Simulation summary

Crystal, Symmetry, System, Method, Remark, Result, expt.
Ga5AlAs6, "Cm, No. 8", "neutral aluminum-on-arsenic antisite (Al(As)) (site 2 of 4), 36-atom supercell", PBE0, -, net spin magnetic moment per cell 2 μB; largest local magnetic moment (spin contribution) 0.137 μB, -
Zr2HfN3(010) surface, "Pmmn, No. 59", 4.6 Å thin film, DFT-r2SCAN, doubtful: it includes the strain energy of another functional's geometry, surface energy 1.6 J/m², -
A-type La2O3, -, "substitutional gadolinium on the lanthanum site (Gd(La)), substituted fraction x = 1/12", MACE-MPA-0 (machine-learned potential), -, substitution energy 0.1 eV, -
Ni2Pt, "P2/m, No. 10", -, MEAM (force field), -, volume 12 Å³ per atom, -
NiPdSi(10-10) surface, "P-62m, No. 189", 16.0 Å thin film, CHGNet 0.3.0 (machine-learned potential), -, surface energy 1.0 J/m², -
Sr2MgH6, -, "(10-10) film, about 9 Å thick (on the ordered crystal's own axes), with Br for the outermost H", DFT-PBEsol, -, ionisation energy 4.5 eV, -
orthorhombic ZnGeN2, Pna21, "(100) surface, 8.2 Å film", rSCAN, -, conduction band minimum below the vacuum level 4.3 eV, -
ordered BeZn0.5Cd0.5O2, "Pm, No. 6", "neutral missing oxygen atom (v(O)) (site 4 of 4), 32-atom supercell", DFT-PBEsol, -, mean outward NN displacement Δr around the defect 0.321 Å; max. displacement of host atoms 0.552 Å, -
In3AlGa2S3Se3, -, sheet, HSE06@PBE, doubtful, ionisation energy 6.1 eV, -
Pb3HfZrTiO9, Cm, -, DFT-PBE, -, average bond length from Zr to its 6 closest atoms 2.121 Å; average bond length from Hf to its 6 closest atoms 2.101 Å, -
Sn, -, "(111) film, about 8 Å thick, with Ag for the outermost Sn", DFT (LDA), -, E_vac − E_F 4.6 eV, -
CdSiAs2, R3m, "(11-20) surface, 4.2 Å film", DFT (LDA), -, calculated band gap E_g 1.0 eV, "bulk CdSiAs2 (chalcopyrite, I-42d): band gap = 1.6 eV (298 K)"
ordered Al0.25Ga0.75As0.75Sb0.25, "Pmm2, No. 25", -, DFT-PBEsol, -, bulk modulus B_0 65 GPa, -
ordered YTa0.5Nb0.5O4, "C2, No. 5", "neutral missing oxygen atom (v(O)) (site 1 of 4), 24-atom supercell", DFT-r2SCAN, -, max. displacement of host atoms 0.100 Å, -
wurtzite CdS, "P6_3mc, No. 186", "substitutional gold on the cadmium site (Au(Cd)), -0.8% biaxial strain in the (0001) plane, 1/18 doping", DFT-PBEsol, doubtful, net spin magnetic moment per cell 0.465 μB; largest local magnetic moment (spin contribution) 0.115 μB, -
ordered Ta0.5Nb0.5C, "P4/mmm, No. 123", -, PET-OMat-S (machine-learned potential), -, volume 11 Å³ per atom, -
NbTiGe4, "F222, No. 22", -, PET-OMAD-S (machine-learned potential), -, lowest zone-centre optic mode frequency (negative when imaginary) 106.8 1/cm, -
HgIn2, I4/mmm, "Cd substituting for In, 10% Cd", DFT-PBEsol, -, density of states within about 0.4 eV of the Fermi energy 0.410 states/eV per atom, -
ordered Al0.75Ga0.25Sb, "P-43m, No. 215", -, PBE+D3, -, S-wave velocity of the polycrystalline material 2.641 km s⁻¹; Debye characteristic temperature from elastic data 281.7 K, -
rock-salt TaC(110) surface, -, 11.0 Å thin film, RPBE, -, calculated band gap E_g 0.0 eV, -
ferroelectric NaNO2(010) surface, -, 10.8 Å thin film, BLYP, -, conduction band minimum below the vacuum level 3.9 eV, -
Cu5Co, "R-3m, No. 166", "neutral copper-on-cobalt antisite (Cu(Co)), 24-atom supercell", DFT-PBEsol, -, mean outward NN displacement Δr around the defect 0.021 Å; max. displacement of host atoms 0.022 Å, -
L10 PtCo(110) surface, "P4/mmm, No. 123", 7.5 Å thin film, DFT-PBEsol, -, surface energy 2.6 J/m², -
α-Ga2O3(0001) surface, -, 4.5 Å thin film, HSE06@PBE, -, calculated band gap E_g 3.9 eV, "bulk Ga2O3 (α, corundum, R-3c): band gap = 5.1 eV"
ordered SnS1.5Se0.5, "Pmc2_1, No. 26", "free-standing 2D crystal, thickness of 2 layers", rSCAN, doubtful, conduction band minimum below the vacuum level 5.3 eV, -
L10 NiCu(110) surface, "P4/mmm, No. 123", 15.7 Å thin film, DFT-PBEsol, -, surface energy 2.3 J/m², -
ordered ZnS0.25Se0.5Te0.25(11-20) surface, "P3m1, No. 156", 6.1 Å thin film, DFT-PBE, -, conduction band minimum below the vacuum level 3.6 eV, -
TiMg2GeO6, "R3, No. 146", "substitutional lithium on the magnesium site (Li(Mg)) (site 1 of 2), substituted fraction x = 1/8", DFT-PBE, doubtful, net spin magnetic moment per cell 0.965 μB; largest local magnetic moment (spin contribution) 0.084 μB, -
body-centered cubic Mo, -, -, DFT-PBE, -, bulk modulus B_0 260 GPa, "bulk modulus = 260.8 GPa (body-centred cubic, ultrasonic)"
ReNa5O6, "C2/m, No. 12", "substitutional magnesium on the sodium site (Mg(Na)) (site 1 of 3), with 20% magnesium", HSEsol, -, calculated largest gap near E_F 1.634 eV; calculated energy separation between the highest filled and lowest empty states 1.265 eV; net spin magnetic moment per cell 1 μB; largest local magnetic moment (spin contribution) 0.819 μB, -
ScAg2Al, Fm-3m, "neutral Ag vacancy, 32-atom cell", DFT-PBEsol, -, mean outward NN displacement Δr around the defect -0.094 Å; max. displacement of host atoms 0.211 Å, -
ordered Hf0.75Zr0.25N, "Pm-3m, No. 221", -, DFT-PBE, -, bulk modulus B_0 266 GPa, -